First-principles data

| Crystal | Symmetry | measured | Functional | Result |
|---|---|---|---|---|
| Na₄LiC₂N₇(312) surface | I4/mmm, No. 139 | - | r2SCAN meta-GGA | surface energy σ 0.59 J/m^2 |
| Tl2Te2O7 | P1 | - | HSE06 hybrid DFT | calculated electronic band gap 1.70 eV |
| MgCsH₃ | P6₃/mmc, No. 194 | - | r2SCAN meta-GGA | ΔHf -0.33 eV per atom |
| NiNa₆Si₂ | P3̄m1, No. 164 | - | r2SCAN meta-GGA | majority-minus-minority spin polarisation of the current 0.00 %; minimum plasma frequency over all directions 3.22 eV; largest plasma energy ħω_p along any direction 4.77 eV; ρλ product 20.4 10⁻¹⁶ Ω m²; (ρλ)_min (best transport axis) 17.0 10⁻¹⁶ Ω m²; ρ0λ along the worst transport axis 33.9 10⁻¹⁶ Ω m² |
| potassium hyperoxide (KO₂) | Cmce, No. 64 | KO2 (I4/mmm): formation enthalpy = -283 kJ/mol (298 K) | HSE06+D3 | ΔHf -0.92 eV per atom |
| Gd₂N | P3̄m1, No. 164 | - | r2SCAN meta-GGA | largest local moment 7.08 Bohr magnetons; μ_0M_s 0.00 T; magnitude of the spin polarization at the Fermi level 0.00 %; E(lowest non-FM order) − E(FM) -34 meV per magnetic atom |
| BiCd(OH)Te2·5H2O | Cm | - | HSE06 hybrid DFT | calculated electronic band gap 1.51 eV |
| Hf₂O | P3̄m1, No. 164 | - | r2SCAN meta-GGA | magnetic moment per atom 0.00 Bohr magnetons per atom |
| TiB₂O₅ | P2₁/c, No. 14 | - | a learned potential, on a structure that the potential relaxed and DFT didn't | volume after relaxation with a machine-learning interatomic potential instead of DFT 7.80 Å³/atom; MLFF formation energy E_form of the MLFF-optimised structure without DFT re-optimisation -2.811 eV per atom; MLIP energy above competing phases (MLIP-relaxed structure, no DFT relaxation) 93 meV atom⁻¹ |
| r-boron nitride | R3m, No. 160 | BN (F-43m): volume = 5.91 Å³/atom (diffraction) | r2SCAN+rVV10 | average volume per atom 8.8 Å³/atom |
| HgZnAs4 | P41 | - | r2SCAN+rVV10 | crystal density 6.31 g/cc; energy relative to competing phases 43 meV atom⁻¹; cohesive energy (E_coh) 2.50 eV per atom |
| MnNi₃O₄ | Cmmm, No. 65 | - | r2SCAN+U | modulus of rigidity (G) 96 GPa; Young's modulus 248 GPa |